DFT results

Ge3SeTe2 [I4/mmm] / SevenNet-0 (machine-learned potential) / mean atomic volume: 25.9 Å^3/atom
α-Ga2O3 [R-3c], -2.4% biaxial strain in the (10-10) plane / HSE06 / c: 13.14 Å / crystal density: 6.619 g/cc / mean distance to the closest neighbouring atom: 1.896 Å / shortest O nearest-neighbour distance: 1.888 Å / largest O–ligand distance in the first coordination shell: 2.104 Å / perpendicular strain ε⊥ along the (10-10) normal: 2.093 % [experiment: unstrained Ga2O3 (corundum, R-3c): a = 4.982, c = 13.439 Å; unstrained Ga2O3 (α, R-3c): density 6.44 g/cm³ (X-ray density)]
Ag2CdSiTe4 [C2] / HSE06 / computed band gap: 1.44 eV
Cs4Mg2Cd2Sb3As [Fmm2], at 2 GPa / PET-OMat-S (machine-learned potential) / mean atomic volume: 33.3 Å^3/atom
cubic double perovskite Ba2LuBiO6 / PBEsol / formation enthalpy: -2.48 eV per atom
SrNiCl6 [R-3] / r2SCAN / formation enthalpy: -1.32 eV per atom
CdGa3 [Cmmm] / r2SCAN / mean atomic volume: 19.1 Å^3/atom
MgCr5S8 [F-43m] / MACE-MPA-0 (machine-learned potential) / GH: 25.04 GPa / Hill-averaged Young's modulus: 67.84 GPa / elastic stiffness constant C11: 101.8 GPa / elastic stiffness constant C12: 65.70 GPa / elastic stiffness constant C44: 31.19 GPa / Poisson's ratio (Voigt–Reuss–Hill average): 0.354
Mg2AgAlTe4 [I-42m], -1% biaxial strain in the (100) plane / r²SCAN+rVV10 / computed band gap: 2.30 eV
CoNiAl2 [P4/mmm] / HSE06 / formation enthalpy: -0.57 eV per atom
Al4B2N4AsP [Cm] / PBEsol / vL (polycrystal): 9.293 km/s / vt (polycrystal): 5.273 km/s / Debye temperature derived from elastic moduli: 776.4 K
BeCP2 [I-42d] / PET-OMat-S (machine-learned potential) / mean atomic volume: 19.3 Å^3/atom
Y6C2N [C2/m] / PET-OMat-S (machine-learned potential) / mean atomic volume: 22.2 Å^3/atom
Li2HgSiSe4 [I-42m] / PBEsol (remark: without LO-TO splitting) / maximum zone-center phonon frequency (no LO-TO splitting): 434 cm-1
Al5BNP3As2 [Pm], -1% biaxial strain in the (100) plane / PET-MAD-S 1.6 (machine-learned potential) / mean atomic volume: 17.5 Å^3/atom
Ni6Pd2Sn3Sb [Pmm2], +1% uniaxial strain along [001] / rMS-RPBEl / density of states N(E) averaged over approximately EF ± 0.4 eV: 0.655 states/eV per atom
Hf5RhIr4 [P4/mmm] / r²SCAN-L / density of states N(E) averaged over approximately EF ± 0.2 eV: 0.762 states/eV per atom
In6GaBi [P4/mmm] / BLYP / formation enthalpy: 0.02 eV per atom
palmierite-type Sr3V2O8 / r2SCAN (remark: doubtful) / harmonic mean of the directional hole effective masses: 2.173 m_e
In3Al2PSb4 [Cm], +3% shear strain between [010] and [001] / HSE06 / mean distance to the closest neighbouring atom: 2.613 Å / shortest P nearest-neighbour distance: 2.391 Å / largest P–ligand distance in the first coordination shell: 2.594 Å
Ca3La3As2PS3 [Cm] / PET-MAD-S 1.6 (machine-learned potential) / formation enthalpy: -2.08 eV per atom
Mn2FeCo [Amm2] / BEEF-vdW / density of states N(E) averaged over approximately EF ± 0.2 eV: 1.335 states/eV per atom
Y2CoNi4Sn3 [P-4m2] / PET-OMat-S (machine-learned potential) / GH: 13.70 GPa / Hill-averaged Young's modulus: 39.32 GPa / elastic stiffness constant C11: 111.3 GPa / elastic stiffness constant C12: 84.44 GPa / elastic stiffness constant C13: 105.9 GPa / elastic stiffness constant C33: 137.4 GPa
Ba2Sr2SiGe [P-4m2] / PBEsol / bulk elastic modulus: 25 GPa
Ni3AuSe [Pm-3m] / PET-MAD-S 1.6 (machine-learned potential) (remark: without LO-TO splitting) / maximum zone-center phonon frequency (no LO-TO splitting): 422 cm-1
W3Mo4 [I4/mmm] / r²SCAN+D3(BJ)-ATM+SOC / mean atomic volume: 15.7 Å^3/atom
InGaPSb [P2221], +2% biaxial strain in the (001) plane / HSE06 / computed min. direct gap: 0.275 eV
hexagonal Mn3Sn [P63/mmc] / HSE06 / vt (polycrystal): 2.541 km/s / Debye temperature derived from elastic moduli: 317.4 K
FeCo3Si2 [Cm], Cm order with 38% unlike pairs / PBEsol / formation enthalpy: -0.45 eV per atom
KInP2S7 [C2], at 2 GPa / r2SCAN / mean atomic volume: 23.6 Å^3/atom [experiment: KInP2S7 (C2) at ambient pressure: volume 24.74 Å³/atom (diffraction)]
V2Sb [I4/mmm] / r2SCAN / formation enthalpy: -0.07 eV per atom
C18H12Br4 [P-1], +2.4% biaxial strain in the (001) plane, other dimensions held / HSE06+D3 / mean distance to the closest neighbouring atom: 1.233 Å / shortest H nearest-neighbour distance: 1.081 Å / largest H–ligand distance in the first coordination shell: 1.088 Å